DFT results

Measurements on TiO2 (anatase, I41/amd) find an electron mass of 1 m_e (smallest effective mass, slightly oxygen-deficient).
Q: What does PBEsol give for alpha-PbO2-type titanium dioxide?
A: The average electron effective mass is 1.94 m0.

Q: What does PBE give for calcium nitride fluoride (Ca<sub>2</sub>NF) (No. 164)?
A: The average electron effective mass is 0.38 m0.

Q: What does LDA give for Na<sub>4</sub>Br<sub>3</sub>Cl (No. 221)?
A: The average electron effective mass is 0.31 m0.

Q: What does LDA give for HgP<sub>4</sub> (No. 14) (remark: doubtful)?
A: The average electron effective mass is 0.25 m0.

Task: estimate the rev-vdW-DF2 result for zinc chloride (ZnCl<sub>2</sub>) (No. 166) (same cell size and shape as MnCl<sub>2</sub>).
Answer: average electron effective mass 0.37 m0

Q: What does rev-vdW-DF2 give for orthorhombic silicon diselenide (-0.5% isotropic strain within the (100) plane)?
A: The average electron effective mass is 0.57 m0.

Task: estimate the MS2 result for H12CuSnN2O6 (P-1) (remark: doubtful).
Answer: average electron effective mass 3.85 m0

Task: estimate the PBE result for BaSrTi2O6 (Pm).
Answer: average electron effective mass 0.76 m0

Measurements on InGaP2 (alloy, F-43m) find an electron mass of 0.092 m_e (film, optically detected cyclotron resonance).
Task: estimate the PBE result for InGaP<sub>2</sub> (No. 156) (-1.5% isotropic strain within the (10-10) plane).
Answer: average electron effective mass 0.08 m0

Q: What does WC give for K<sub>2</sub>TaNbO<sub>6</sub> (No. 25)?
A: The average electron effective mass is 0.40 m0.

Q: What does LDA give for In<sub>6</sub>WO<sub>12</sub> (No. 148) (ε<sub>biax</sub> = +4.5% in the (0001) plane, all other strains zero)?
A: The average electron effective mass is 0.21 m0.

Q: What does PBEsol give for TiSn<sub>3</sub>S<sub>8</sub> (No. 166)?
A: The average electron effective mass is 0.57 m0.